Computed values

Formula & Symmetry & Case & Functional & Remark & Result & lab value \\
\hline
Rb2SbSeCl5 & I4mm & +3.38% shear strain between [110] and [001] & DFT (LDA) & - & theoretical band-gap energy 0.00 eV & - \\
monoclinic Cu7 Mg1 O8 & Cm & - & DFT (LDA) & - & electronic density of states near the Fermi level (within about 0.4 eV) 1.004 states/eV per atom & - \\
rhombohedral Bi2 Ca1 O6 Si1 & R3 & - & DFT (r2SCAN) & - & V/N 12.8 A^3/atom & - \\
Ti2AlN MAX phase & - & uniaxial strain ε = -0.8% along [0001] & DFT (r2SCAN) & - & unit-cell parameter a 2.986 Å; c 13.50 Å; density 4.353 g/cc; mean nearest-neighbour distance 2.261 Å; minimum first-shell coordination distance d_min of Ti 2.080 Å; longest Ti bond length in the first coordination shell 2.080 Å & unstrained Ti2AlN (H phase, hexagonal, P63/mmc): a = 2.994, c = 13.61 Å; unstrained Ti2AlN (P63/mmc): density = 4.3 g/cm³ \\
monoclinic Ca2 Mn1 O6 Sb1 & C2/m & [001], [010] shear strain component = +2.4% & r2SCANh & not the ground state & net magnetic moment μ 0.40 μ_B/atom & - \\
orthorhombic Br2 I2 K2 Te1 & Amm2 & - & hybrid DFT (HSE06) & - & E_form -1.14 eV per atom & - \\
orthorhombic Al7 Fe1 Nb2 Ti2 & Imm2 & - & DFT (PBEsol) & - & electronic density of states near the Fermi level (within about 0.4 eV) 0.620 states/eV per atom & - \\
B27-TiB & - & +2.4% (010) biaxial strain & hybrid DFT (HSE06) & - & V/N 10.9 A^3/atom & unstrained TiB (Pnma): volume = 10.67 Å³/atom (diffraction) \\
monoclinic Se4 Ti3 & C2/m & uniaxial strain ε = +1.5% along [001] & DFT (PBEsol) & - & theoretical band-gap energy 0.00 eV & unstrained Se4 Ti3 (C2/m): band gap = 0 eV (metallic, no gap) \\
Si & Pm-3m & - & GFN1-xTB (tight binding) & - & V/N 17.4 A^3/atom & Si (Fd-3m): volume = 20.02 Å³/atom (diffraction) \\
monoclinic C1 F1 Sr1 & C2/m & - & DFT (LDA) & - & Debye temperature (elastic) 341.4 K & - \\
tetragonal Ag1 Pt6 Sc1 & P4/mmm & - & r2SCAN+SOC & - & electronic density of states near the Fermi level (within about 0.2 eV) 0.928 states/eV per atom & - \\